- CoAl(BO3)2 in R-3: DFT-r2SCAN volume 7.9 Å³ per atom
- Gd2VO4(AsO4) in No. 119: DFT-r2SCAN (remark: the magnetic order is undecided) largest atomic moment 6.88 μB, magnetisation 0.00 T, lead of parallel spins over the best other order -1 meV per magnetic atom
- Li4SbS2Br3 in No. 11: r²SCAN+D4 density 3.63 g/cm³, energy above competing phases 29 meV/atom
- Cs2BeVF6 in No. 26: r²SCAN+U energy of formation -3.18 eV per atom
- AcCrS3 in No. 62: DFT-r2SCAN (remark: the magnetic order is undecided) largest atomic moment 2.79 μB, magnetisation 0.00 T, lead of parallel spins over the best other order 0.0 meV per magnetic atom
- Mg2NiZn in No. 12: DFT-r2SCAN calculated band gap 0.00 eV
- Mn6Ir2N in No. 12: DFT-r2SCAN volume 13.0 Å³ per atom
- Lu4O5S in No. 164: GW (G0W0 from r²SCAN) calculated band gap 4.98 eV
- K2MnCl4 (potassium tetrachloromanganate(II)) in No. 24: r²SCAN+U density 1.80 g/cm³, energy above competing phases 126 meV/atom
- TlNbO3 (thallium niobate) in No. 148: DFT-PBEsol energy of formation -2.16 eV per atom
- CsSnH3 in No. 160: DFT-r2SCAN net moment 0.00 μB per atom
- ordered Zr0.5Ti0.5Se in No. 11: DFT-r2SCAN density 6.42 g/cm³, energy above competing phases 56 meV/atom, cohesive energy 5.22 eV/atom, states at Fermi level 0.36 per eV per atom
- RbPb in No. 142: r²SCAN+rVV10 volume 42.5 Å³ per atom [measured: volume 42.93 Å³/atom (295 K, diffraction)]
- PH3S in P21/c: r²SCAN+D4 density 1.50 g/cm³
- CuFe(CO3)2 in No. 2: r²SCANh calculated band gap 0.80 eV
- NaAgMnTe2 in No. 43: DFT-r2SCAN largest atomic moment 4.33 μB, magnetisation 0.00 T, lead of parallel spins over the best other order -70 meV per magnetic atom
- HoSiS3 in R-3: r²SCAN+rVV10 energy of formation -1.49 eV per atom
- K2BN2 in No. 139: DFT-r2SCAN largest atomic moment 0.24 μB, magnetisation 0.00 T, lead of parallel spins over the best other order -19 meV per magnetic atom
- WTc2C3 in No. 189: DFT-r2SCAN calculated band gap 0.00 eV
- Pu3Ru2Hg in No. 123: DFT-PBE net moment 1.47 μB per atom
- ZrPtSi in Pnma: DFT-r2SCAN shear modulus 108.5 GPa, Young's modulus 275 GPa
- MnFe5O8 in No. 12: r²SCAN+U volume 10.8 Å³ per atom
- CsTlSn2Te6 in No. 1: DFT-r2SCAN energy above competing phases 31 meV/atom, cohesive energy 2.69 eV/atom
- Li2Mn4CdP4 in No. 25: DFT-r2SCAN net moment 0.00 μB per atom
- Ba2CrOsO6 in No. 164: r²SCAN+U largest atomic moment 2.30 μB, magnetisation 0.00 T, lead of parallel spins over the best other order -246 meV per magnetic atom
- MoCl3·H2O in No. 2: DFT-PBE density 2.41 g/cm³, cohesive energy 3.55 eV/atom
- LiCu2FeO4 in No. 15: DFT-r2SCAN net moment 0.00 μB per atom
- V3Co5Ni4 in C2/m: DFT-r2SCAN density 8.63 g/cm³, energy above competing phases 24 meV/atom, cohesive energy 4.81 eV/atom, states at Fermi level 0.58 per eV per atom
- La2Al2SeS5 in No. 26: DFT-PBE volume 21.4 Å³ per atom
- Sr2CuWO6 in I4/m: DFT-PBE energy of formation -2.24 eV per atom
- KCrO2(AsO4) in No. 2, non-spin-polarized: r²SCAN+U volume 17.4 Å³ per atom
- KUVO6 in No. 67: DFT-r2SCAN net moment 0.00 μB per atom